Calculated properties

La3Te4 (I-43d, cubic) by vdW-DF-cx → volume 31.2 Å³/atom; vs experimental value: volume 31.79 Å³/atom (diffraction)
Au (Fm-3m) by LDA → elastic constant C33 214 GPa, elastic constant C44 36.9 GPa, elastic constant C66 36.9 GPa; vs experimental value: C44 41.95 GPa (fcc, single crystal, 300 K)
CuSiO3·H2O (R-3, rhombohedral) by HSE06 → bulk modulus 98 GPa
RbFeMo2O8 (P-3m1) by r²SCAN+rVV10 → spin moment of Fe 3.93 μB; vs experimental value: RbFeMo2O8 (P-3): ordered moment 3.9 μB (for Fe)
Ba2ZnSi2O7 (C2/c, monoclinic) by HSEsol → lattice constant a 8.373 Å, lattice constant b 10.634 Å, lattice constant c 8.385 Å, cell angle β 111.08 degrees
Sr4V2O4(Se2O5)(SeO3)4 (Fdd2) by r²SCANh → formation energy -1.92 eV/atom
PrPt (Pnma, orthorhombic) by r2SCAN → volume 24.5 Å³/atom
Cu3Mg(OH)6Cl2 (P-3m1, trigonal) by r²SCANh → calculated band gap 2.91 eV
β-KBH4 by PBE0 → formation energy -0.42 eV/atom; vs experimental value: KBH4 (Fm-3m): formation enthalpy -227.4 kJ/mol (298 K)
KTiO(AsO4) (Pna21, orthorhombic) by RPBE → volume 15.8 Å³/atom; vs experimental value: volume 14.57 Å³/atom (diffraction)
FeTe2O5Br (P21/c, monoclinic) by BLYP (remark: it relaxed far from the starting structure) → volume 31.1 Å³/atom; vs experimental value: volume 16.67 Å³/atom (291 K, diffraction)
Ga4SnSe7 (Pc) by r²SCANh → calculated least direct gap 2.75 eV; vs experimental value: band gap 2.55 eV (monoclinic, single crystal)
rock-salt EuS (Fm-3m) by r2SCAN → formation energy -2.46 eV/atom; vs experimental value: formation enthalpy -443.5 kJ/mol
Tl2CdSnSe4 (I-42m), on the r2SCAN+rVV10 structure by QSGW with the vertex → calculated least direct gap 1.69 eV; vs experimental value: band gap 1.39 eV (optical)
EuMg2Sb2 (P-3m1, trigonal) by PBE0 (remark: in its own antiferromagnetic order) → net magnetic moment 0.00 μB/atom; vs experimental value: saturation moment per atom 1.4 μB (trigonal CaAl2Si2-type, single crystal, in a saturating field, 1.8 K, isothermal magnetization up to 5.5 T)
tetragonal CsPb2Br5 (I4/mcm, tetragonal) by r²SCAN0, Reuss's bound, as under hydrostatic pressure → bulk modulus 12 GPa; vs experimental value: bulk modulus 11.5 GPa (tetragonal layered, high-pressure diffraction)
half-Heusler HfNiSn by optB86b-vdW → elastic constant C33 254 GPa, elastic constant C44 75.7 GPa, elastic constant C66 75.7 GPa
zircon-type HoVO4 by HSE06+D3 → elastic constant C33 348 GPa, elastic constant C44 52.3 GPa, elastic constant C66 18.9 GPa; vs experimental value: C33 310.5 GPa, C44 48.5 GPa, C66 16.07 GPa
red bronze KMo3O9 (C2/m, monoclinic) by r²SCANh → lattice constant a 14.640 Å, lattice constant b 7.637 Å, lattice constant c 6.381 Å, cell angle β 92.64 degrees
Lu5Ge3 (P63/mcm) by r2SCAN → cohesive energy 5.01 eV per atom
SbSBr (Pnma) by r2SCAN → volume 28.3 Å³/atom; vs experimental value: volume 26.01 Å³/atom (diffraction)
EuZnGeS4 (Fddd) by HSEsol → spin moment of Eu 6.92 μB
chalcopyrite CuGaS2 by PBE (remark: of the electrons alone, at long wavelengths) → refractive index 2.98, birefringence 0.00683; vs experimental value: refractive index 2.67 (chalcopyrite), size of the birefringence 0.0057 (ne < no)
Pd2In3 (P-3m1) by r2SCAN → cohesive energy 3.63 eV per atom
kesterite Cu2ZnSnS4 by HSE06+D3 → lattice constant a 5.373 Å, lattice constant c 10.734 Å; vs experimental value: a = 5.424, c = 10.861 Å (kesterite)
rhodochrosite (MnCO3) (R-3c) by vdW-DF3-opt2, Reuss's bound, as under hydrostatic pressure → bulk modulus 102 GPa; vs experimental value: bulk modulus 107 GPa
Ba6SbB3S12 (P21/c, monoclinic) by MS2 → volume 25.8 Å³/atom; vs experimental value: volume 25.59 Å³/atom (293 K, diffraction)
ScAg2 (I4/mmm, tetragonal) by B3LYP → formation energy -0.33 eV/atom
half-Heusler LaPdBi by LDA → isotropic shear modulus 38.3 GPa, isotropic Young's modulus 100 GPa, isotropic Poisson's ratio 0.309, elastic constant C11 154 GPa, elastic constant C12 54.1 GPa, elastic constant C13 54.1 GPa; vs experimental value: Young's modulus 83 GPa (half-Heusler, polycrystal, PEM)
GdMnO3 (Pnma) by HSE06 → lattice constant a 5.904 Å, lattice constant b 7.389 Å, lattice constant c 5.329 Å; vs experimental value: a = 5.866, b = 7.431, c = 5.318 Å (diffraction, on the paper's own axes)
pyrite-type MnTe2 by BEEF-vdW → spin moment of Mn 4.24 μB; vs experimental value: ordered moment 5 μB (pyrite, for Mn)
AlTi4N3 MAX phase by AM05 (remark: without LO-TO splitting) → highest zone-center phonon frequency 622 cm-1; vs experimental value: highest zone-centre phonon 592 cm⁻¹ (300 K, Raman scattering)